According to PBE0@PBE, Hf3SnO8 (space group Pmm2) has a computed band gap E_g of 4.9 eV.

At the PET-OMat-S (machine-learned potential) level, TiWAl6 (space group C2/m) (remark: without LO-TO splitting) shows a highest-frequency Γ mode without LO–TO splitting of 367 1/cm.

At the PBEsol level, CdZnSe2 (space group Cm) (biaxial ε_∥ = -2.4%, (001) plane) shows an average volume per atom of 25 Å3/atom.

At the PBE level, PbSi3C2Ge2 (space group P3m1) shows an E_f of 0.2 eV/atom.

According to PBEsol, HfPb5C3Ge3 (space group P3m1) (at a pressure of 2 GPa) has a DOS near E_F (about ±0.4 eV) of 0.462 states/eV per atom.

At the PET-OMAD-S (machine-learned potential) level, spinel Ge3N4 (uniaxial strain ε = -1% along [110]) shows an average volume per atom of 10 Å3/atom.

At the PBE+D3(BJ) level, AlVAs2I2 (space group Cm) (uniaxial strain ε = -4.5% along [010]) shows an average volume per atom of 25 Å3/atom.

At the MEAM (force field) level, MnFe2CoNi8 (space group Pmm2) (uniaxial strain ε = +1.2% along [010]) shows an average volume per atom of 11 Å3/atom.

At the PBE+D3(BJ) level, Mg2Zn3O5 (space group Imm2) (uniaxial strain ε = -2% along [100]) (remark: doubtful) shows a m_h* (harmonic average over directions) of 1.165 mₑ.

Experiment gives ZnO (F-43m) a band gap of 3.27 eV (zinc blende). At the GW (G0W0 from PBE) level, B3 ZnO shows a computed min. direct gap of 1.883 eV.

At the PW91 level, Hf2Co12P7 (space group P-6) (moments aligned ferromagnetically) shows a magnetic moment per atom of 0.2 μ_B/atom.

At the PET-MAD-S 1.6 (machine-learned potential) level, B11 TiAg (space group P4/nmm) (uniaxial strain ε = -0.75% along [100]) (remark: without LO-TO splitting) shows a highest-frequency Γ mode without LO–TO splitting of 307 1/cm.

According to PET-OMat-S (machine-learned potential), PtAg3 (space group Pm-3m) has a longitudinal sound speed in the polycrystalline material of 3.659 km/s, a polycrystalline transverse sound velocity of 1.684 km/s and a Debye temperature (elastic) of 219.6 K.

As measured, unstrained RuS2 (pyrite, Pa-3) has a band gap of 1.3 eV (indirect, approximate, optical absorption). At the r2SCAN level, laurite (RuS2) (biaxial ε_∥ = -1.5%, (001) plane) shows a computed band gap E_g of 0.9 eV.

At the PBE+D3(BJ) level, Sn2PtS6 (space group P-3m1) shows an E_f of -0.5 eV/atom.

According to PBE, TaNbCo6 (space group P-6m2) has an a of 5.163 Å, a c lattice constant of 4.145 Å, a mass density of 10.89 g cm⁻³, a ⟨d_NN⟩ of 2.481 Å, a d_min(Ta–first shell) of 2.583 Å and a largest Ta–ligand distance in the first coordination shell of 2.600 Å.

According to PBE, a 2D sheet of MoSnS2Te2 (at the lattice parameters of MoReS2Te2) has a DOS near E_F (about ±0.2 eV) of 0.450 states/eV per atom.

Measurements on unstrained SiO2 (P3121) find a volume of 12.58 Å³/atom (diffraction). At the PET-OMAD-S (machine-learned potential) level, β-cristobalite SiO2 (space group I-42d) (biaxial ε_∥ = -0.5%, (001) plane) shows an average volume per atom of 15 Å3/atom.

Experiment gives HfSi (Pnma) a formation enthalpy of -142 kJ/mol, or -0.737 eV/atom (298 K). According to MACE-MPA-0 (machine-learned potential), FeB-type HfSi has an E_f of -0.8 eV/atom.

When unstrained CsCu2Br3 (Cmcm) is measured, the optical gap is 3.89 eV (powder, photoluminescence excitation peak at room temperature). According to PBE0+D4, CsCu2Br3 (space group Cmcm) (-3.6% biaxial strain parallel to (001), zero out-of-plane strain) has a computed min. direct gap of 4.130 eV.

According to r2SCAN, WMoSi4 (space group C2/m) (biaxial ε_∥ = -4.5%, (001) plane) has a DOS near E_F (about ±0.2 eV) of 0.095 states/eV per atom.

According to revPBE+D3(BJ), 3C-GeC (biaxial ε_∥ = -2%, (001) plane) has an average volume per atom of 12 Å3/atom.

When Al (Fm-3m) is measured, the volume is 16.60 Å³/atom (diffraction). At the PBEsol level, Al shows an average volume per atom of 16 Å3/atom.

When unstrained SiC (β, sphalerite, F-43m) is measured, the band gap is 2.3 eV (298 K). According to GW (G0W0 from LDA), 3C-SiC (space group F-43m) (-1.5% uniaxial strain along [001]) has a computed band gap E_g of 2.1 eV.

According to r²SCAN+rVV10, BAs (space group P63/mmc) (biaxial ε_∥ = -1.5%, (0001) plane) has a lowest Γ-point phonon frequency excluding acoustic modes (imaginary reported as negative) of 27.01 1/cm.

According to rev-vdW-DF2, GeBi2Sb2Te7 (space group P-3m1) (+1.5% uniaxial strain along [11-20]) has an average volume per atom of 33 Å3/atom.

Experimentally, NbN (Fm-3m) at ambient pressure has a volume of 10.57 Å³/atom (diffraction). According to rVV10, delta-NbN (at a pressure of 4 GPa) has an average volume per atom of 11 Å3/atom.

According to PBE, rock-salt HfC (space group Fm-3m) has an average volume per atom of 13 Å3/atom.

According to LDA, Hg2InAs (space group P63/mmc) (at 2 GPa) (remark: doubtful) has a DOS near E_F (about ±0.2 eV) of 0.250 states/eV per atom.

According to PBEsol, La2TiScO6 (space group P4/mmm) has a Fermi-level density of states of 0.441 states/eV per atom.

Measurements on CsPbI3 (Pnma) at ambient pressure find a volume of 47.46 Å³/atom (295 K, diffraction). According to PBE+D3(BJ), alpha-CsPbI3 (space group Pm-3m) (at 4 GPa) has an average volume per atom of 44 Å3/atom.

According to PBE, a 2D sheet of ScSbSe3 has a computed band gap E_g of 1.2 eV.